When C28H22N2Nd2O18 (space group P-1, No. 2) is calculated with r2SCAN+rVV10, the volume per atom is 9.8 Å3/atom. We ran r²SCAN on Ca2Ni2Au (space group Immm) and found that its volume per atom is 19.2 Å3/atom. When Zn5AuBa2 (space group Cmcm, No. 63) is calculated with r²SCAN, the volume per atom is 23.6 Å3/atom. Experimentally, Fe3S4 (R-3m) has a volume of 17.13 Å³/atom (diffraction). When Fe3S4 (iron(II,III) sulfide) (space group P-1, No. 2) is calculated with r²SCAN, the volume per atom is 18.1 Å3/atom. When SnCuRu2Sc4 (space group R-3m, No. 166) is calculated with r²SCAN, the volume per atom is 17.8 Å3/atom. We ran r²SCAN on Ni17Sc2C3 (space group R-3m, No. 166) and found that its volume per atom is 11.1 Å3/atom. When SnLa4AsS2 (space group P2/m, No. 10) is calculated with r2SCAN+rVV10, the volume per atom is 28.9 Å3/atom. When Tl13Na3K8 (space group R-3m, No. 166) is calculated with r²SCAN, the volume per atom is 34.8 Å3/atom. We ran r2SCAN+rVV10 on BaInSe2 (space group P21/c) and found that its volume per atom is 33.5 Å3/atom. When Sn2Pd4MgLa (space group R-3m, No. 166) is calculated with r²SCAN, the volume per atom is 19.6 Å3/atom. When PtTi2C (space group R-3m, No. 166) is calculated with r²SCAN, the volume per atom is 13.1 Å3/atom. When CeNi2Ge2 (space group I4/mmm) is calculated with r²SCAN, the volume per atom is 16.7 Å3/atom. When Cu3MnP4O16 (space group Pm, No. 6) is calculated with r2SCAN+U, the volume per atom is 12.3 Å3/atom. When Al2Sc6O (space group Fm-3m, No. 225) is calculated with r²SCAN, the volume per atom is 19.1 Å3/atom. When Al4NiSr (space group Pmma, No. 51) is calculated with r²SCAN, the volume per atom is 19.1 Å3/atom. When Co2FeSi (space group P4/mmm) is calculated with r²SCAN, the volume per atom is 11.0 Å3/atom.